Simulation summary

- tetragonal lead(IV) oxide (space group P42/mnm, tetragonal), on the lattice of NaO2: PBEsol mean distance to the nearest neighbour 1.909 Å, mean distance from the Pb site to its 6 nearest neighbours 2.316 Å
- CrBi2S2Te2, 2D sheet, +1.5% biaxial strain in its plane: PBEsol (remark: doubtful) work function 4.17 eV
- monoclinic MnFeNi2 intermetallic (space group C2/m, monoclinic): PBE (remark: not the ground state) lattice constant a 8.404 Å, lattice constant b 2.503 Å, lattice constant c 4.345 Å, density 8.414 g/cm³, mean distance to the nearest neighbour 2.501 Å, β of the conventional cell 99.80 °
- rhombohedral CuBiF4 (copper bismuth fluoride) (space group R-3m, rhombohedral): HSE03 calculated smallest direct gap 2.486 eV
- monoclinic ordered Hf0.5Zr0.5Si0.75Ge0.25 (space group Pm, monoclinic): PBEsol lattice constant a 5.273 Å, lattice constant b 3.746 Å, lattice constant c 7.443 Å, density 8.405 g/cm³, mean distance to the nearest neighbour 2.581 Å, β of the conventional cell 110.7 °
- tetragonal Y2AgGa intermetallic (space group P4/mmm, tetragonal), at 6 GPa: PBEsol calculated band gap 0.00 eV
- hexagonal gallium(III) nitride: revPBE+D3(BJ) calculated band gap 1.88 eV; vs observed: band gap 3.34 eV
- orthorhombic SrCaSi (strontium calcium silicide) (space group Pnma, orthorhombic): PET-MAD-S 1.6 (machine-learned potential) volume 30.2 Å³/atom; vs observed: volume 30.63 Å³/atom (diffraction)
- tetragonal GaZrTaO6 (gallium zirconium tantalum oxide) (space group P42nm, tetragonal), at 7.5 GPa: SevenNet-0 (machine-learned potential) volume 11.5 Å³/atom
- BaPbSn2F8, sheet: HSE06 electron affinity 1.38 eV
- orthorhombic CsPbClI2 (space group Pmmm, orthorhombic), at 1 GPa: PET-OMAD-S (machine-learned potential) volume 39.8 Å³/atom
- orthorhombic ordered Sn0.25Ge0.25Si0.5O2 (space group Cmm2, orthorhombic), -2% biaxial strain in the (001) plane: rigid-ion Morse (force field) volume 9.2 Å³/atom
- hexagonal La2Y2Si3 (lanthanum yttrium silicide) (space group P-6m2, hexagonal): revTPSS density of states within about 0.2 eV of the Fermi level 0.956 states/eV per atom
- hexagonal Ti5Ga4 intermetallic (space group P63/mcm, hexagonal), +3% uniaxial strain along [0001], other dimensions held: LDA (VWN) density of states within about 0.4 eV of the Fermi level 1.130 states/eV per atom
- trigonal Cd3SSeTe (space group P3m1, trigonal), +1.5% biaxial strain in the (0001) plane: PBEsol (remark: without LO-TO splitting) highest zone-center phonon frequency 264 cm-1
- trigonal yttrium scandate (space group P3m1, trigonal): SevenNet-l3i5 (machine-learned potential) volume 12.7 Å³/atom
- tetragonal MgSn3O4 (magnesium tin oxide) (space group P4mm, tetragonal): optB88-vdW formation energy -1.72 eV/atom
- hexagonal NbMnFe4 intermetallic (space group P63mc, hexagonal): SevenNet-0 (machine-learned potential) shear modulus (Hill average) 54.97 GPa, Young's modulus (Hill average) 146.2 GPa, elastic constant C11 207.6 GPa, elastic constant C12 101.2 GPa, elastic constant C13 103.9 GPa, elastic constant C33 263.6 GPa
- trigonal Ge2BiGaS5 (space group P3m1, trigonal), at 1.5 GPa: LDA volume 19.3 Å³/atom
- alpha-quartz silicon dioxide (space group P3221, trigonal), -2.4% biaxial strain in the (0001) plane: Tersoff (force field) volume 13.4 Å³/atom; vs observed: unstrained SiO2 (P3121): volume 12.56 Å³/atom (diffraction)
- trigonal palladium ditelluride (space group P-3m1, trigonal): TPSS lowest optical phonon at the zone centre (negative if imaginary) 76.80 cm⁻¹
- HfSi5Ge6 (space group P-4m2): PET-OMAD-S (machine-learned potential) (remark: without LO-TO splitting) highest zone-center phonon frequency 395 cm-1
- monoclinic SnWO5 (tin tungsten oxide) (space group Pm, monoclinic): PET-OMat-S (machine-learned potential) lowest optical phonon at the zone centre (negative if imaginary) 50.47 cm⁻¹
- orthorhombic ordered AlP0.25As0.75 (space group Pmm2, orthorhombic): PET-MAD-S 1.6+D3(BJ) (machine-learned potential) elastic Debye temperature 413.2 K